When PbV2O6 (#146) is calculated with DFT (r2SCAN), the enthalpy of formation is -2.3 eV atom⁻¹. Measurements on PbV2O6 (Pnma) find a formation enthalpy of -1842 kJ/mol (room-temperature solution calorimetry).

We ran r2SCAN+rVV10 on β-TeI (#12) and found that its enthalpy of formation is 0.0 eV atom⁻¹. In experiments on TeI (α, P-1), the formation enthalpy is -7.91 kJ/mol (298.15 K, e.m.f.).

When AgBiF4 (#166) is calculated with DFT (r2SCAN), the enthalpy of formation is -2.1 eV atom⁻¹.

When ordered Cs0.5Rb0.5PbBr3 (#6) is calculated with DFT (r2SCAN), the enthalpy of formation is -1.5 eV atom⁻¹.

When NbMoTe4 (#8) is calculated with rev-vdW-DF2, the enthalpy of formation is -0.3 eV atom⁻¹.

We ran DFT (r2SCAN) on CaCO3 (#155) and found that its enthalpy of formation is -2.4 eV atom⁻¹. Measurements on CaCO3 (marble (calcite), R-3c) find a formation enthalpy of -1207 kJ/mol (298 K).

When BaMgSn (#129) is calculated with DFT (r2SCAN), the enthalpy of formation is -0.7 eV atom⁻¹.

When ordered ReSe1.5S0.5 (#2) is calculated with r2SCAN+rVV10, the enthalpy of formation is -0.5 eV atom⁻¹.

We ran DFT (r2SCAN) on Sr3Ga2TiO8 (#4) and found that its enthalpy of formation is -2.9 eV atom⁻¹.

When Cs2HfTe3 (#63) is calculated with r2SCAN+rVV10, the enthalpy of formation is -1.1 eV atom⁻¹.

We ran DFT (r2SCAN) on ScNiC2 (P4/nmm) and found that its enthalpy of formation is -0.4 eV atom⁻¹.

When YRhH3 (Pm-3m) is calculated with DFT (r2SCAN), the enthalpy of formation is -0.6 eV atom⁻¹.

We ran DFT-PBE on Be2Ti3N4 (R-3m) and found that its enthalpy of formation is -1.4 eV atom⁻¹.

When TiP (#187) is calculated with DFT (r2SCAN), the enthalpy of formation is -1.1 eV atom⁻¹. Experimentally, TiP (hexagonal, P63/mmc) has a formation enthalpy of -283 kJ/mol (298 K).

We ran r2SCAN+rVV10 on NaLa3I4 (#164) and found that its enthalpy of formation is -1.3 eV atom⁻¹.

When RbSb3O4I2 (#1) is calculated with DFT (r2SCAN), the enthalpy of formation is -1.3 eV atom⁻¹.